crystal  symmetry  system  method  remark  calculated E$_g$ [eV]  lab value
Sr3Ga3Ge2TaO14  P321  +3% biaxial strain in the (0001) plane  DD-r2SCANH  -  6.74  -
PbMgSn$_2$SeS$_3$  Cm, monoclinic  lattice fixed to that of PbCdSn$_2$SeS$_3$  HSE06  -  0.89  -
In4SiS4  Cc  +2% uniaxial strain along [010]  HSE06  -  0.93  -
MgAu$_5$P  P4/mmm, tetragonal  -  OFR2  -  0.00  -
SnCl2  P-3m1  -  r2SCAN+rVV10  -  2.22  SnCl2 (Pnma): band gap = 3.9 eV (300 K, diffuse reflectance)
Sr$_2$WAgO$_6$  C2/m, monoclinic  uniaxial [001] strain of +3.6%  r2SCAN+rVV10  -  0.00  -
V$_2$Mo$_5$  C2/m, monoclinic  -  LDA  -  0.00  -
ReFe$_4$Co$_4$Ni  P4mm, tetragonal  -  OFR2  -  0.00  -
BaGe3Te4  Pm  +1.5% biaxial strain in the (100) plane  HSE06  -  0.89  -
Pt$_3$Mn$_4$  R3, rhombohedral  -  PBEsol+DMFT  not the ground state  0.00  -
Sc6SnGeS4  C2/m  -  PBEsol  -  0.00  -
YScO$_3$  Pnma, orthorhombic  under uniaxial strain of -3% in the [001] direction, other dimensions fixed  evGW0@r2SCAN  -  7.25  YScO3 (phase not stated): band gap = 5.8 eV (film, co-sputtered on Ge)
Sr$_2$SI$_2$  R$\bar{3}$m, rhombohedral  -  HSE06+D3  -  3.97  -
Pt3Ni5Ge3Si5  Cm  -  r2SCAN+rVV10  -  0.00  -
Y$_3$NiLiCuAl$_3$  P$\bar{6}$2c, hexagonal  (0001) biaxial strain, ε = +2.4%  AM05  -  0.00  -
LaIrPd  Imma, orthorhombic  ε$_{biax}$ = +4.5% in the (001) plane, all other strains zero  vdW-DF  -  0.00  -
InGaS3  P61  -  HSE06  -  3.25  band gap = 2.73 eV (imaging spectroscopic ellipsometry)
Fe$_5$Pt$_4$Pd  Pmmm, orthorhombic  external pressure of 12 GPa  PBEsol  -  0.00  -
Sr$_3$CdPtO$_6$  R$\bar{3}$c, rhombohedral  -  HSE06  -  3.81  -
Pt$_3$Ni  P4/mmm, tetragonal  -  HSE06  -  0.00  -
Mn$_3$Al$_2$Si  Cmmm, orthorhombic  lattice fixed to that of Mn$_3$Al$_2$Ge  PBEsol+DMFT  -  0.00  -
TaW$_7$  Immm, orthorhombic  -  HSE06  -  0.00  -
bcc W  -  under uniaxial strain of -2.25% in the [111] direction, other dimensions fixed  PBEsol  -  0.00  unstrained W (Im-3m): band gap = 0 eV (a metal, no gap)
Hf$_8$NiAg$_3$  P4/mmm, tetragonal  -  r2SCAN  -  0.00  -